Calculated properties

PBEsol gives HfTa2C3 (I4/mmm) a V/N of 11.3 A^3/atom.
PBEsol predicts that rhombohedral SrAg₄SbBi (R3m) has a V/N of 23.1 A^3/atom.
SevenNet-0+D3(BJ) (machine-learned potential) gives trigonal hafnium tin platinum selenide HfSnPtSe₆ (P3m1) a V/N of 23.5 A^3/atom.
PBE predicts that orthorhombic lead zirconium titanium oxide Pb₂ZrTiO₆ (Pmm2) ((010) in-plane biaxial strain of +1.2%) has a V/N of 14.6 A^3/atom.
PET-OMAD-S (machine-learned potential) gives tetragonal intermetallic LaPdRuSn₂ (I4̄m2) (uniaxial [001] strain of +0.8%) a V/N of 21.9 A^3/atom.
rev-vdW-DF2 predicts that monoclinic Sb₄SeTe₅ (Cm) has a V/N of 31.8 A^3/atom.
AM05 predicts that cubic perovskite PbSnO₃ (Pm3̄m) has a V/N of 13.5 A^3/atom. Experiment gives PbSnO3 (Fd-3m) a volume of 15.39 Å³/atom (diffraction).
PBE predicts that tetragonal strontium lead zirconium oxide SrPbZr₂O₆ (I4̄2m) has a V/N of 14.2 A^3/atom.